First-principles data

r²SCAN+rVV10 predicts that orthorhombic LuGaYN₃ [Imm2, no. 44] has a hole effective mass (harmonic mean over directions) of 0.455 m₀.

DFT (PBEsol) predicts that trigonal InAl₄PN₆ [P3m1, no. 156] has a N(E) within ~0.4 eV of EF of 0.081 states/eV per atom.

DFT (PBE) gives Be4Se3S [P-43m] (-2% biaxial strain in the (111) plane) (remark: without LO-TO splitting) an ω_max(Γ) of 632 1/cm.

DFT (PBEsol) gives kesterite-type Cu₂ZnSnSe₄ (+2.4% biaxial strain in the (001) plane) a lattice parameter a of 5.802 Å, a lattice parameter c of 10.97 Å, a mass density of 5.637 g/cm³, a mean nearest-neighbor separation of 2.438 Å, a shortest center-to-vertex distance in the Sn coordination polyhedron of 2.600 Å and a longest Sn bond length in the first coordination shell of 2.600 Å. In the lab, unstrained Cu2ZnSnSe4 (I-4) shows a = 5.693 Å (neutron powder diffraction) and a density of 5.67 g/cm³.

r²SCAN+rVV10 gives trigonal ordered Al₀.₅Ga₀.₅N [P3m1, no. 156] (-3% biaxial strain in the (11-20) plane, other dimensions held) an elastic strain energy of 31.91 meV atom⁻¹ and a mean biaxial stress (tension positive) of -16.59 GPa.

DFT (PBE) predicts that BaSrF4 [Fd-3m] (remark: doubtful) has a hole effective mass (harmonic mean over directions) of 4.271 m₀.

DFT (PBEsol) predicts that In2GaSb3 [I-4m2] (remark: doubtful) has an elastic stiffness c44 of 28.99 GPa, a Hill-averaged Poisson ratio of 0.294, a Vickers hardness HV from an empirical formula of 3.268 GPa, a speed of sound (longitudinal, polycrystalline) of 3.623 km/s, a polycrystalline transverse sound velocity of 1.958 km/s and a Debye temperature derived from elastic moduli of 203.7 K.

PBE0@PBE predicts that tetragonal ordered In₀.₇₅Ga₀.₂₅S [I422, no. 97] (at 0.5 GPa) has a calculated min. direct gap of 1.268 eV.

DFT (PBEsol) predicts that hexagonal Lu₂CoIn₃ [P6₃/mmc, no. 194] (spins ferromagnetic) has an E_form of -0.3 eV per atom.

GFN1-xTB (tight binding) gives hexagonal BN [P6̄m2, no. 187] a volume per atom of 9 Å^3/atom. When BN (F-43m) is measured, the volume is 5.91 Å³/atom (diffraction).

HSE06@PBE gives rhombohedral Li₄NCl [R3̄m, no. 166] a calculated min. direct gap of 3.105 eV.

DFT (PBEsol) predicts that zinc-blende Si₀.₅Ge₀.₅ has a volume per atom of 21 Å^3/atom.

DFT (PBE) predicts that Co [Fm-3m] (-0.5% biaxial strain in the (110) plane) has a calculated band gap of 0.0 eV. In experiments on unstrained Co (A1, Fm-3m), the band gap is 0 eV (metallic, no gap).

DFT (PBEsol) gives In2AlSb2As [P3m1] (-1.2% biaxial strain in the (0001) plane) a lowest optical phonon frequency at Γ (imaginary shown as negative) of 31.27 1/cm.

SevenNet-l3i5 (machine-learned potential) gives Ruddlesden–Popper Li₂SrNb₂O₇ [I4/mmm, no. 139] (+1.5% uniaxial strain along [001], other dimensions held) an elastic strain energy of 0.803 meV atom⁻¹ and a uniaxial normal stress (compression negative) of 1.387 GPa.

MACE-MPA-0 (machine-learned potential) gives trigonal YScInN₃ [P3m1, no. 156] a bulk modulus of 162 GPa.

DFT (PBE) gives rock-salt SnP [Fm-3m] an average band velocity magnitude at EF of 13.48 10⁵ m/s, a shear modulus (VRH average) of 42.72 GPa, an isotropic Young's modulus in the Voigt–Reuss–Hill (VRH) scheme of 107.0 GPa, an elastic stiffness c11 of 159.7 GPa, an elastic stiffness c12 of 28.44 GPa and an elastic stiffness c44 of 31.83 GPa.

SevenNet-0 (machine-learned potential) gives trigonal ordered Ta₀.₅Nb₀.₅N [P3m1, no. 156] a volume per atom of 13 Å^3/atom.

r2SCAN meta-GGA gives a 2D sheet of NiO (remark: doubtful) a work function Φ of 5.0 eV.

EAM (force field) gives FeNi5 [P-3m1] an elastic stiffness c44 of 94.12 GPa.

DFT-LDA predicts that trigonal Al₂GaAs₃ [P3m1, no. 156] has a calculated band gap of 1.1 eV.

r2SCAN meta-GGA predicts that L10 PdPt [P4/mmm] has a bulk modulus of 232 GPa.

PET-OMat-S (machine-learned potential) gives hexagonal Zr₃Co₃Ge₂Si [P6̄, no. 174] an elastic stiffness c44 of 110.3 GPa, a Hill-averaged Poisson ratio of 0.299, a speed of sound (longitudinal, polycrystalline) of 5.805 km/s, a polycrystalline transverse sound velocity of 3.108 km/s and a Debye temperature derived from elastic moduli of 415.9 K.

r2SCAN meta-GGA predicts that orthorhombic Mn₂Bi₃O₇ [Cmc2₁, no. 36] has a highest spin magnetic moment among all atomic sites of 4.200 μ_B.